We ran HSE on La2MgTiO6 (P21/c) and found that its calculated electronic band gap is 5.01 eV. We ran r2SCAN+rVV10 on Y3InO6 (Ia-3) and found that its calculated electronic band gap is 2.95 eV. Measurements on Y1.5In0.5O3 (alloy, Ia-3) find a band gap of 4.7 eV (film, UV-vis transmission).